| formula | space group | case | expt. | method | remark | result |
|---|---|---|---|---|---|---|
| rock-salt NaBr | Fm-3m | -1.2% biaxial strain in the (001) plane | - | r²SCAN+rVV10 | - | energy relative to the unstrained cell 1.727 meV/atom; mean in-plane stress, positive in tension -0.774 GPa |
| GaScAl2O6 | Pmma | Pmma order with 33% unlike pairs | - | MACE-MPA-0 (machine-learned potential) | - | energy relative to the Imm2 order -13.06 meV/atom |
| trigonal GaAl2As2Sb | P3m1 | - | - | r2SCAN meta-GGA | - | bulk modulus 65 GPa |
| monoclinic YSc4In2N7 | Cm | +2.4% axial strain in the [010] direction | - | DFT-LDA | - | theoretical band gap 0.75 eV |
| AlN | - | - | shear modulus 130.8 GPa, Young's modulus 308 GPa (hexagonal, ceramic), C11 410 GPa (wurtzite, 300 K), C12 145 GPa (wurtzite), C13 98.9 GPa (single crystal, ultrasonic pulse-echo) | DFT-LDA | - | shear modulus (Hill average) 128.0 GPa; Young's modulus (Hill average) 317.4 GPa; elastic constant C11 393.9 GPa; elastic constant C12 133.2 GPa; elastic constant C13 102.9 GPa |
| orthorhombic Nb2VRu3Si3 | Amm2 | - | - | DFT (PBEsol) | - | volume 14.1 Å³/atom |
| MnTe | Cmcm | +2.4% uniaxial strain along [010] | unstrained MnTe (NiAs type, P63/mmc): ordered moment 5 μB (for Mn) | DFT-LDA | - | density of states within about 0.4 eV of the Fermi level 0.865 states/eV per atom; largest spin moment on one atom 3.308 μB |
| CrFeCu4Ge2 | R-3m | - | - | DFT (PBE) | doubtful: it includes the strain energy of another functional's geometry | formation energy 0.21 eV/atom |
| MgHgSeTe | R3m | -4.5% uniaxial strain along [1-100], other dimensions held | - | DFT (PBEsol) | - | mean distance to the nearest neighbour 2.629 Å; shortest distance from Mg to its first shell of neighbours 2.567 Å; longest distance from Mg to its first shell of neighbours 2.776 Å |
| InAlSb2 | P-4m2 | -2.25% biaxial strain in the (001) plane, other dimensions held | - | DFT (PBE) | - | lowest optical phonon at the zone centre (negative if imaginary) 55.87 cm⁻¹ |
| rhombohedral Zn3PbO4 | R3m | - | - | rev-vdW-DF2 | - | hole mass (harmonic mean over directions) 0.585 m_e |
| trigonal PdNi6Cu2Sn3 | P-3m1 | 3 GPa | - | DFT (PBE) | - | volume 13.5 Å³/atom |
| spherocobaltite (CoCO3) | - | - | - | PBE+U | - | largest spin moment on one atom 2.740 μB |
| monoclinic Ga3AlPAs3 | Cm | biaxially strained by +0.8% in the (010) plane | - | GLLB-SC | - | hole mass (harmonic mean over directions) 0.198 m_e |
| orthorhombic WS3 | Imma | biaxially strained by +1% in the (010) plane | - | optB88-vdW | - | density of states within about 0.2 eV of the Fermi level 0.571 states/eV per atom |
| Sc2In2AlN5 | Imm2 | +6.75% shear strain between [100] and [010] | - | DFT (PBE) | - | mean distance to the nearest neighbour 2.202 Å; shortest distance from In to its first shell of neighbours 2.263 Å; longest distance from In to its first shell of neighbours 2.369 Å |
| monoclinic MgZnHfSe4 | C2/m | - | - | DFT-LDA | - | hole mass (harmonic mean over directions) 0.336 m_e |
| tetragonal SrZnO2 | P4/mmm | - | - | rigid-ion Morse (force field) | - | elastic constant C44 44.04 GPa; Poisson's ratio (Hill average) 0.256; longitudinal speed of sound in a polycrystal 5.443 km/s; transverse speed of sound in a polycrystal 3.118 km/s; elastic Debye temperature 428.6 K |
| tetragonal La2CoTiO6 | P4/mmm | - | - | MACE-MPA-0 (machine-learned potential) | without LO-TO splitting | highest zone-center phonon 607 cm-1 |
| orthorhombic V3B4 | Immm | biaxially strained by -2% in the (010) plane | V3B4 (Immm): a = 2.986, b = 3.03, c = 13.18 Å (diffraction, on the paper's own axes); unstrained V3B4 (Immm): density 5.5 g/cm³ (specific gravity) | r2SCAN meta-GGA | - | lattice constant a 2.910 Å; lattice constant b 3.065 Å; lattice constant c 12.90 Å; density 5.659 g/cm³; mean distance to the nearest neighbour 1.928 Å; shortest distance from B to its first shell of neighbours 1.695 Å |
| orthorhombic WMo2VS8 | Pmm2 | biaxially strained by -1.5% in the (100) plane | - | PBE+D3(BJ) | - | density of states within about 0.4 eV of the Fermi level 0.244 states/eV per atom; energy relative to the unstrained cell 4.184 meV/atom; mean in-plane stress, positive in tension -2.469 GPa |
| MgPd6Au | P4/mmm | - | - | rVV10 | doubtful: it includes the strain energy of another functional's geometry | formation energy -0.22 eV/atom |
| Sr2Fe2OS2F2 | I4/mmm | +2% uniaxial strain along [100], other dimensions held | Sr2Fe2OS2F2 (I4/mmm): ordered moment 3.3 μB (for Fe, give or take 0.1, taking the structure to be a non-collinear two-k one, at 12 to 20 K, by neutron diffraction, on a powder) | revTPSS | - | density of states within about 0.2 eV of the Fermi level 0.308 states/eV per atom; spin polarisation near the Fermi level -68.62 %; largest spin moment on one atom 3.488 μB |
| tetragonal TaVS5 | I4mm | 1 GPa | - | DFT (PBEsol) | - | lattice constant a 6.249 Å; lattice constant c 10.93 Å; density 3.052 g/cm³; mean distance to the nearest neighbour 2.202 Å; shortest distance from V to its first shell of neighbours 2.148 Å; longest distance from V to its first shell of neighbours 2.220 Å |